DFT results

Calculations on SnGe (C2/m) (+2.25% biaxial strain in the (001) plane) with PBEsol yield an atomic volume of 23.2 Å3/atom.
With PBE+D3(BJ), we obtain for CuSbTe2 (Pnma) an atomic volume of 28.0 Å3/atom.
Calculations on Sn2GeSi (Pmm2) (+3% biaxial strain in the (001) plane) with LDA yield an atomic volume of 27.3 Å3/atom.
In the lab, unstrained GaInO3 (P63/mmc) shows a volume of 11.42 Å³/atom (diffraction). With PBEsol, we obtain for GaInO3 (Cm) (+1% uniaxial strain along [001]) an atomic volume of 11.9 Å3/atom.
Measurements on unstrained AlAs (F-43m) find a volume of 22.67 Å³/atom (diffraction). Calculations on zincblende AlAs (F-43m) (+1% biaxial strain in the (001) plane) with CHGNet 0.3.0 (machine-learned potential) yield an atomic volume of 23.6 Å3/atom.
When TaKO3 (Pm-3m) is measured, the volume is 12.69 Å³/atom (298 K, diffraction). Calculations on TaKO3 (Pm-3m) with PBEsol yield an atomic volume of 12.7 Å3/atom.
Measurements on NbNaO3 (Pbcm) find a volume of 11.88 Å³/atom (diffraction). Calculations on NbNaO3 (R3m) with PET-OMat-S (machine-learned potential) yield an atomic volume of 13.1 Å3/atom.
Calculations on VNb7 (P2/m) (+2.4% uniaxial strain along [010]) with GFN1-xTB (tight binding) yield an atomic volume of 17.8 Å3/atom.